Calculated properties

Nb5WC3 in P3m1 | r2SCAN+SOC | ΔEf: -0.53 eV atom⁻¹
LaRh2Pd4 in I4/mmm | DFT-HSE06 | bulk elastic modulus: 156 GPa
ordered Si0.1Ge0.9 in No. 119, -1.6% [110] uniaxial strain | DFT-r2SCAN | atomic volume: 22.3 Å³ per atom
GaBrI2 in P-1, at 8 GPa | r2SCANh | computed E_gap: 1.95 eV
MgWO4 in I41/a | DFT-PBEsol | atomic volume: 10.8 Å³ per atom [experimental value: MgWO4 (P2/c): volume = 10.98 Å³/atom (diffraction)]
AuAlSe2 (gold aluminum selenide) in No. 115 | rev-vdW-DF2 | ΔEf: -0.30 eV atom⁻¹
Mg2ZnS3 (magnesium zinc sulfide) in No. 164 | DFT-HSE06 | computed Eg (direct): 3.299 eV
Sc2Se3 (scandium selenide) in No. 167 | PET-MAD-S 1.6 (machine-learned potential) | ΔEf: -1.94 eV atom⁻¹